Compound & Symmetry & Theory & Mean atomic volume [Å3/atom] & experimental value \\
\hline
Ba1 O7 Sr1 V2 & Immm & PBE+U & 13.4 & - \\
Nb1 O4 Sb1 & Cmmm & SevenNet-0 (machine-learned potential) & 13.9 & Nb1 O4 Sb1 (Pna21): volume 13.47 Å³/atom (diffraction) \\